Calculated properties

compound; space group; experimental value; functional; remark; volume per atom [A^3/atom]
CoP3; Im-3; volume 14.33 Å³/atom (diffraction); r2SCAN+D3; -; 14.0
HoRh; Pm-3m; volume 19.44 Å³/atom (diffraction); vdW-DF2; -; 21.3
Nb5Ga3; I4/mcm, tetragonal; volume 16.78 Å³/atom (diffraction); B3LYP; -; 17.3
V2CAs; P63/mmc; -; rev-vdW-DF2; -; 11.8
Tl3CuNb2Se12; P2_1/c, monoclinic; volume 26.09 Å³/atom (175 K, diffraction); vdW-DF-cx; -; 25.7
GaNb4S8; F-43m, cubic; volume 19.14 Å³/atom (293 K, diffraction); revPBE+D3; -; 18.4
K4Si23; Pm-3n, cubic; volume 20.24 Å³/atom (diffraction); rev-vdW-DF2; -; 20.3
calcium metavanadate (CaV2O6); C2/m, monoclinic; -; PBE+U; it relaxed far from the starting structure; 15.7
hexagonal lanthanum bromide; -; volume 30.98 Å³/atom (diffraction); SCAN; -; 31.6
tetragonal Nb5Ge3; -; -; vdW-DF2; -; 18.0
monoclinic B2S3; P21/c; volume 20.04 Å³/atom (diffraction); r2SCAN+D4; -; 20.0
orthorhombic antimony selenide; Pnma, orthorhombic; volume 26.92 Å³/atom (diffraction); LAK; -; 32.0
cubic SrTiO3; Pm-3m; volume 11.85 Å³/atom (diffraction); DFT-PBEsol; -; 11.8
antifluorite lithium telluride; -; volume 22.93 Å³/atom (diffraction); revPBE; -; 23.9
barium sulfate (BaSO4); Pnma, orthorhombic; volume 14.46 Å³/atom (diffraction); r2SCAN+D4; -; 14.3
jamesonite (Pb4FeSb6S14); -; volume 24.14 Å³/atom (diffraction); LAK; it relaxed far from the starting structure; 27.5
L12 Pd3Sn; -; volume 15.71 Å³/atom (diffraction); revPBE; -; 16.8
NaCl-type praseodymium arsenide; -; volume 26.96 Å³/atom (diffraction); r2SCANh; -; 28.3
rock salt strontium telluride; -; -; MS2; -; 37.3
rock salt sodium chloride; Fm-3m, cubic; volume 22.42 Å³/atom (295 K, diffraction); BLYP; -; 23.9
B20 RuGe; P213; -; rVV10; -; 15.1
mercurous sulfate (Hg2SO4); P2/c, monoclinic; volume 16.59 Å³/atom (295 K, diffraction); DFT-PBE; -; 18.5
K2S; Fm-3m; volume 33.65 Å³/atom (diffraction); BLYP; -; 36.1
B2 LuIr; -; volume 18.50 Å³/atom (diffraction); r2SCAN+rVV10; -; 18.3
LaOs2; P63/mmc; LaOs2 (Fd-3m): volume 19.29 Å³/atom (diffraction); HSE06+D3; -; 18.2
RbBiGeS4; P2_1/c, monoclinic; volume 27.41 Å³/atom (153 K, diffraction); DFT-r2SCAN; -; 28.2
CdI2-type tin diselenide; -; volume 25.74 Å³/atom (diffraction); vdW-DF-cx; -; 25.7
C15 ZrFe2; Fd-3m, cubic; volume 14.83 Å³/atom (diffraction); r2SCAN, at 300 K with vibrations; -; 15.1
PbVO3Cl; Pnma, orthorhombic; -; B3LYP; -; 19.1
Pb5Ge3O11; P3; volume 16.95 Å³/atom (298 K, diffraction); vdW-DF2; -; 18.9
α-aluminum oxyhydroxide; -; volume 7.38 Å³/atom (diffraction); BLYP; -; 7.8
strontianite (strontium carbonate); Pnma, orthorhombic; volume 12.76 Å³/atom (diffraction); PET-OMat (a learned potential that was trained on PBE), at its own relaxed structure and not DFT's; -; 13.5